## M-TaYO$_4$
r2SCAN+D3(BJ)-ATM results
computed band gap: 4.7 eV
experimental value: optical gap 5.0 eV (single crystal, absorption edge from Tauc plots of polarized transmittance)

## rhombohedral InB$_2$N$_3$ (space group R-3c, no. 167), nanosheet, 1L nanosheet
HSE06@PBE results
computed band gap: 4.3 eV

## rhombohedral Al$_2$Zn$_3$S$_6$ (space group R3, no. 146)
DFT-PBEsol results
formation energy: -0.9 eV per atom

## Al12P10SbAs (space group Amm2)
rev-vdW-DF2 results
remark: doubtful: it includes the strain energy of another functional's geometry
energy of mixing from Al6P5As and Al6P5Sb in the Pmm2 structure: 1.565 meV/atom

## orthorhombic PdPtGeSi (space group Pmc2$_1$, no. 26)
DFT-PBEsol results
bulk modulus: 167 GPa

## orthorhombic PtZrSi$_2$ (space group Pmn2$_1$, no. 31), (100) slab, 8.1 Å thick film
DFT-PBEsol results
work function: 4.2 eV

## C49-TiSi$_2$, H$_{\mathrm{i}}^{0}$ center, 30-atom simulation cell
DFT-PBE results
density of states within about 0.4 eV of the Fermi level: 0.298 states/eV per atom

## beta-Ag$_2$Te (space group P2$_1$/c, no. 14), (010) slab, 4.5 Å thick film
r2SCAN+D4 results
remark: doubtful: it includes the strain energy of another functional's geometry
surface energy: 0.4 J/m²

## orthorhombic Hg$_3$CdSe$_2$Te$_2$ (space group Cmm2, no. 35)
DFT-PBE results
formation energy: -0.3 eV per atom

## monoclinic ZrHfCo$_4$Si$_4$ (space group C2/m, no. 12), (010) slab, 5.5 Å thick film
WC results
remark: doubtful: it includes the strain energy of another functional's geometry
surface energy: 2.9 J/m²

## ZnPd, (101)-oriented film, with a thickness of about 9 Å
DFT (r2SCAN) results
work function: 4.7 eV

## orthorhombic Mo$_2$SSe$_3$ (space group Pmn2$_1$, no. 31), As$_{\mathrm{Se}}$ center (site 1 of 3), 1 out of 12
DFT (LDA) results
computed widest gap near the Fermi level: 0.349 eV
computed gap between filled and empty levels: 0.000 eV